Calculated properties

PbS (Fm-3m), on the lattice of PbSe by mBJ+SOC -> theoretical band gap 0.90 eV; vs lab value: unstrained PbS (Fm-3m): band gap 0.41 eV (powder, diffuse reflectance)
zinc-blende HgSe, +1.2% biaxial strain in the (001) plane by PET-OMat-S (machine-learned potential) -> strain energy 1.010 meV/atom, mean biaxial stress (tension positive) 0.430 GPa
CuAlTe2 (Amm2) by PBE+D3(BJ) -> E_f -0.05 eV atom⁻¹
HfVNbS6 (P3m1) by PBE+D3(BJ) -> calculated density 5.074 g/cm3, avg. NN distance r_NN 2.454 Å, unit-cell parameter a 3.393 Å, lattice constant c 16.89 Å, average V-site bond length (6 nearest neighbors) 2.387 Å
Sr2HfZrO6 (P4/mmm) by SevenNet-l3i5 (machine-learned potential) -> cell volume per atom 14.5 Å³/atom
YReOs2Si2 (Cmmm), at 4.5 GPa by LDA -> theoretical band gap 0.00 eV
ordered Al0.75In0.25N (Pm-3m), at 6 GPa by LDA (remark: doubtful) -> directionally averaged hole effective mass (harmonic mean) 0.404 m0
zinc-blende SiC by r2SCAN (remark: without LO-TO splitting) -> ω_max(Γ) 795 cm-1; vs lab value: highest zone-centre phonon 797.5 cm⁻¹ (3C (zinc blende), 292 K, FTIR reflectance)
CaTiO2S (P3m1) by MACE-MPA-0 (machine-learned potential) -> min. optical phonon freq. at Γ (imag. as negative) 141.3 cm-1
Zr10AlGaSb6 (P-31m) by r2SCAN -> E_f -0.84 eV atom⁻¹
AlPN2, 2D sheet by PBE -> ionisation energy 5.98 eV
ordered AlP0.2As0.8 (R3m), +0.5% biaxial strain in the (0001) plane by vdW-DF-cx -> directionally averaged hole effective mass (harmonic mean) 0.259 m0, strain energy 0.587 meV/atom, mean biaxial stress (tension positive) 0.804 GPa
Ti6GaBSb (P-6), at 8 GPa by PBE -> relative volume change -5.427 %
Lu2O2S (P-3m1), on the lattice of La2O2S by PBE -> theoretical band gap 1.88 eV
Te3MoO12 (R-3), +1% biaxial strain in the (0001) plane by PBE -> cell volume per atom 12.9 Å³/atom
Sn2GeSiO8 (Pmmm) by PBE -> theoretical band gap 1.17 eV
FeCo3PtNi3 (Pmm2), +2.4% uniaxial strain along [010] by PBE -> theoretical band gap 0.00 eV
Bi2As2SeS3Te2, 2D sheet by revPBE (remark: doubtful) -> electron affinity χ 4.81 eV
NaEu4B3N6 (Im-3m) by PBE+U -> magnetization M 2.00 μ_B/atom
ScSbSeTe2, 2D sheet, -2.4% biaxial strain in its plane by PBEsol (remark: doubtful) -> electron affinity χ 4.68 eV
Si2N2O (Cmc21) by MACE-MPA-0 (machine-learned potential) -> E_f -1.74 eV atom⁻¹; vs lab value: formation enthalpy -925 kJ/mol (sinoite, 298.15 K)
K2NaAlF6 (Fm-3m) by PBEsol -> theoretical smallest direct gap 7.148 eV
CdHgZn2S4 (P3m1), -1.2% biaxial strain in the (0001) plane by Stillinger-Weber (force field) -> cell volume per atom 21.9 Å³/atom
TiTa2NbSi8 (Pmm2) by PW91 -> cell volume per atom 15.0 Å³/atom